First-principles data

* trigonal Te, +2% uniaxial strain parallel to [112̄0]: PBE+D3(BJ) V/N 32.3 Å^3/atom; vs expt.: unstrained Te (P3121): volume = 33.99 Å³/atom (diffraction)
* MoWSe₄ in P6̄m2, hexagonal: rev-vdW-DF2 V/N 20.6 Å^3/atom
* tetragonal SnF₂: PET-OMat-S (machine-learned potential) V/N 19.4 Å^3/atom; vs expt.: SnF2 (P212121): volume = 18.11 Å³/atom (diffraction)
* HgMg₃S₂Se₂ in Pmm2, orthorhombic: PET-OMat-S (machine-learned potential) V/N 25.9 Å^3/atom
* TaP in I4₁md, tetragonal: PBEsol V/N 15.5 Å^3/atom
* Ca3SiSe in P3m1: r²SCAN V/N 28.7 Å^3/atom
* wurtzite BP, +3% uniaxial strain parallel to [112̄0]: RPBE V/N 12.4 Å^3/atom; vs expt.: unstrained BP (F-43m): volume = 11.77 Å³/atom (diffraction)
* NiAs-type ScTe in P63/mmc, +1% biaxial strain in the (0001) plane: PBEsol V/N 24.8 Å^3/atom
* zincblende SiGe: PET-OMAD-S (machine-learned potential) V/N 21.2 Å^3/atom
* CsNa₂S₃ in Amm2, orthorhombic: PET-MAD-S 1.6 (machine-learned potential) V/N 29.6 Å^3/atom
* NbTa in Cmmm, orthorhombic: r²SCAN V/N 18.1 Å^3/atom
* CuBr₂ in C2/m, monoclinic, (001) in-plane biaxial strain of +0.8%: PBE+D3(BJ) V/N 24.7 Å^3/atom; vs expt.: unstrained CuBr2 (C2/m): volume = 25.58 Å³/atom (293 K, diffraction)
* MoNbSSe₃ in P3m1, trigonal: LDA V/N 19.6 Å^3/atom
* RhCo in P3m1: PBEsol V/N 12.1 Å^3/atom
* Ge₃SiO₈ in C2, monoclinic, (010) in-plane biaxial strain of +0.8%: PBE V/N 15.8 Å^3/atom
* CoCu3 in R-3m, -4.5% biaxial strain in the (11-20) plane: MACE-MPA-0 (machine-learned potential) V/N 11.1 Å^3/atom